crystal & space group & system & functional & remark & result & observed \\
\hline
MoTaB₂ & Amm2, no. 38 & pair: Mo Ta & a learned potential, in random cells that it relaxed and DFT didn't & - & chemical ordering energy from an ML potential on its own optimized structures, without DFT reoptimization 12 meV/atom & - \\
Ta₂InBiO₈ & P1̄, no. 2 & - & hybrid DFT (HSE06) & - & computed VBM–CBM gap 4.46 eV & - \\
ScCrO4 & Cmmm & - & r2SCAN+U & - & formation enthalpy -2.52 eV/atom & - \\
Er₂Li₂B₂TeO₁₀ & P2₁/c, no. 14 & - & hybrid DFT (HSE06) & 4f levels left out & computed VBM–CBM gap 5.21 eV & - \\
AlSbSe₃(010) slab & Cmc2₁, no. 36 & - & r2SCAN+rVV10 & - & ionisation energy 5.58 eV & - \\
PtY₂Ge & Amm2, no. 38 & - & DFT (r2SCAN) & - & formation enthalpy -1.18 eV/atom & - \\
LuCuO2 & R-3m & - & Boltzmann equation in the hybrid HSE06 & - & fractional contribution of the wave-like channel to κ_ph at T = 300 K (BTE, HSE06 force constants) 0.38 %; HSE06 anisotropy ratio (max/min) of the lattice thermal conductivity at 300 K 1.48; smallest principal value of the lattice thermal conductivity tensor at 300 K (HSE06) 22.4 W/(m K); mean relative phonon linewidth at 300 K (HSE06) 1.3 %; HSE06-BTE ⟨κ_l⟩ at 300 K 26.00 W/(m K) & - \\
pyrochlore Lu2V2O7 & Fd-3m & temperature: 300 & Boltzmann equation in the hybrid HSE06 & - & average phonon broadening relative to mode frequency at 300 K from the BTE with the HSE06 hybrid functional 17.73 % & - \\
trirutile-type magnesium ditantalate & - & - & r2SCANh & - & computed VBM–CBM gap 4.26 eV & optical gap 4.28 eV (at an unstated temperature, from the absorption edge in transmission, on a single crystal) \\
IrMg₃La & P2₁/m, no. 11 & - & DFT (r2SCAN) & - & compression modulus 52 GPa & - \\
ZrCoGe & Pnma & (112) surface & DFT (r2SCAN) & - & E_surf 1.98 J/m^2 & - \\
NbNaS₂ & P6₃/mmc, no. 194 & - & full matrix elements in PBEsol, on HSE06's bands & - & full-matrix-element electron mobility 130 cm2/V·s & - \\
scandium carbodiimide & R3̄c, no. 167 & temperature: 300, grain: 20, mass of: Sc, mass: 114.8 & Boltzmann equation in the hybrid HSE06, with Sc's mass set to 114.8 & - & orientationally averaged lattice thermal conductivity κ_lat with boundary scattering in 20 nm grains and a modified mass for one element (HSE06-BTE, T = 300 K) 2.45 W/(m K) & - \\
TiSe₅ & Cmcm, no. 63 & - & r2SCAN, with independent particles & - & thin-film extinction coefficient (k) at λ = 365 nm 1.90; Re(ñ) of the film at 365 nm 3.07 & - \\
W7MoSe16 & P-6m2 & - & AMSET (on HSE06's bands) & - & photodiode electron mobility μ_n 1461.2 cm2/V·s; μ_h (photodiode) 1060.5 cm2/V·s & - \\
PtZnGe & Pnma & - & DFT (r2SCAN) & - & dω/dP of the highest-frequency Γ-point mode 3.51 cm⁻¹ per GPa; Grüneisen parameter γ of the highest Γ-point mode 2.07; pressure derivative of the highest Raman-active phonon frequency 3.51 cm⁻¹ per GPa; minimum Grüneisen parameter of zone-center modes above 50 cm⁻¹ 0.92; hydrostatic bulk modulus 131 GPa; maximum zone-center phonon frequency without the nonanalytic correction 223 cm^-1 & - \\
RuAs₄ & C222₁, no. 20 & - & DFT (r2SCAN) & - & compression modulus 120 GPa & - \\
Be4Te3Se & P-4m2 & - & r2SCAN+rVV10 & - & magnetic moment 0.00 μB/atom & - \\
monazite-type bismuth orthoarsenate & - & - & DFT (r2SCAN) & - & D_calc 7.14 g/cm³; energy above the convex hull of competing phases -135 meV/atom; atomisation energy per atom 4.14 eV/atom & density 7.14 g/cm³ (monoclinic, 298 K) \\
Ir₂DySi₂(102) slab & P4/nmm, no. 129 & - & DFT (r2SCAN) & - & E_surf 1.91 J/m^2 & - \\
GaFeMn & Pnma, no. 62 & - & DFT (r2SCAN) & - & max. atomic moment 3.39 Bohr magnetons; saturation magnetisation μ_0M_s 1.69 T; magnitude of the spin polarisation P at the Fermi energy 26 %; min(E_non-FM) − E_FM 95 meV per magnetic atom & - \\
AlY₂ & Pnma, no. 62 & - & DFT (r2SCAN) & - & formation enthalpy -0.34 eV/atom & - \\
Sc₂YTe₄ & C2/m, no. 12 & - & r2SCAN+rVV10, for the best-conducting or the mean polarisation & above a zero of ε1 at 0.67 eV that is too damped to count & lowest plasmon energy ħω_p (highest-conductivity or averaged polarization) 15.94 eV & - \\
IrBiBa₂O₆(211) slab & R3̄, no. 148 & - & DFT (r2SCAN) & - & E_surf 0.67 J/m^2 & - \\
Pd₄Hf₃Ge₄ & Immm, no. 71 & - & DFT (r2SCAN) & - & compression modulus 165 GPa & - \\
diindium sulfide & R3̄m, no. 166 & - & DFT (r2SCAN) & - & electrical resistivity of a square nanowire 8 nm wide at 300 K (r2SCAN, with any SOC correction) 91.7 μΩ-cm; Drude relaxation time at 300 K (r2SCAN, with any spin-orbit correction) 4.6 fs; Ziman resistivity ρ_e-ph at T = 77 K (r²SCAN plus SOC correction, if any) 15.05 μΩ-cm; intraband plasma energy at the r2SCAN level 3.81 eV; temperature coefficient of the phonon-limited resistivity at 300 K (r2SCAN, with any spin-orbit correction) 0.345 % per K; ρ_max/ρ_min over directions (r2SCAN, SOC-corrected where applicable) 1.30 & - \\
indium(II) oxide & Pm3̄m, no. 221 & - & DFT (r2SCAN) & - & transport spin polarisation P_t (negative for minority spin) 0.00 %; ħω_p (minimum over directions) 5.99 eV; maximum plasma frequency over all directions 5.99 eV; ρλ figure of merit 7.3 10⁻¹⁶ Ω m²; minimum ρλ over the transport axes 7.3 10⁻¹⁶ Ω m²; ρ × λ (worst-case axis) 7.3 10⁻¹⁶ Ω m² & - \\
Zr3Ag4Zn2 & Cccm & - & r2SCAN+rVV10 & - & D_calc 8.74 g/cm³; energy above the convex hull of competing phases 22 meV/atom; atomisation energy per atom 3.94 eV/atom; density of states at the Fermi energy 0.33 per eV per atom & - \\
bismuthyl iodate & Pca2₁, no. 29 & - & r2SCAN+D4 & - & magnetic moment 0.00 μB/atom & - \\
AlMg₃₀CuO₃₂ & P4/mmm, no. 123 & - & hybrid DFT (HSE06) & - & formation enthalpy -2.74 eV/atom & - \\
GaAuZr & P6̄m2, no. 187 & - & DFT (r2SCAN) & - & mean imaginary relative permittivity ε″ due to interband transitions in the 800–2500 nm range 18.3; mean absorption cross section per unit volume of a small sphere in water at wavelengths from 700 to 1350 nm 3.4 μm² per μm³; mean absorption cross section per unit volume of a small sphere in water at wavelengths from 400 to 700 nm 12.0 μm² per μm³ & - \\
ordered MgSn₀.₅Ge₀.₅N₂ & I4̄2m, no. 121 & - & DFT (r2SCAN) & - & D_calc 4.83 g/cm³; energy above the convex hull of competing phases 54 meV/atom; atomisation energy per atom 4.28 eV/atom & - \\